Computed values

- L12 Co3Nb [No. 221], under biaxial strain of -3% in the (001) plane, other dimensions fixed: DFT (PBEsol) calculated bandgap 0.00 eV
- Ni3Pd [No. 123], -3.6% strain along [110], no Poisson relaxation: MEAM (force field) energy difference ΔE with respect to the unstrained lattice 13.46 meV/atom, uniaxial stress (tension positive) -10.29 GPa
- w-BN [P63mc], -1% biaxial strain in the (11-20) plane: TPSS calculated minimum direct band gap 8.622 eV; vs observed: BN (hexagonal (layered), P63/mmc): smallest direct gap 6.42 eV (film, 300 K, photocurrent excitation spectroscopy)
- hexagonal close-packed Ir: DFT (LDA) volume per atom 14.0 Å³ per atom; vs observed: Ir (Fm-3m): volume 14.15 Å³/atom (diffraction)
- Zn4S3O [Cm]: DFT (r2SCAN) calculated bandgap 1.23 eV
- SrSbSe2F [No. 129], ε_biax = -2.4% in the (001) plane: revPBE+D3(BJ) energy difference ΔE with respect to the unstrained lattice 11.02 meV/atom, mean in-plane normal stress in the tension-positive convention -3.230 GPa
- ordered W0.75Mo0.25O3 [No. 75]: WC (remark: doubtful: it includes the strain energy of another functional's geometry) formation energy per atom -2.14 eV atom⁻¹
- GeSiO4 [Cmmm], +3% biaxial strain in the (001) plane: DFT (LDA) volume per atom 8.8 Å³ per atom
- LuYO3 [No. 156], ε_biax = +3.6% in the (0001) plane: DFT (PBE) static relative permittivity 26.0
- Na6GeO [No. 187]: DFT (PBE) formation energy per atom -0.26 eV atom⁻¹
- V2K2Rb2O5 [No. 14]: PBE+U volume per atom 18.9 Å³ per atom
- GaIn3P2As2 [No. 8], under biaxial strain of +4.5% in the (001) plane, other dimensions fixed: DFT (PBEsol) energy difference ΔE with respect to the unstrained lattice 40.61 meV/atom, mean in-plane normal stress in the tension-positive convention 5.387 GPa
- cubic BaTiO3 [Pm-3m], +1.2% biaxial strain in the (001) plane: DFT (r2SCAN) calculated bandgap 2.10 eV; vs observed: unstrained BaTiO3 (Pm-3m): band gap 3.41 eV (thermal gap from high-temperature equilibrium conductivity (above 600 C), conductivity minimum vs PO2)
- MnS [No. 194]: DFT (PBE) volume per atom 16.1 Å³ per atom; vs observed: MnS (F-43m): volume 21.95 Å³/atom (diffraction)
- Fe4TeSO12 [No. 65]: PET-OMat-S (machine-learned potential) Voigt–Reuss–Hill shear modulus 55.40 GPa, Young's modulus (Voigt–Reuss–Hill average) 149.9 GPa
- Cd3BeS2Se2 [No. 156], under biaxial strain of +1% in the (11-20) plane, other dimensions fixed: DFT (PBEsol) calculated minimum direct band gap 0.746 eV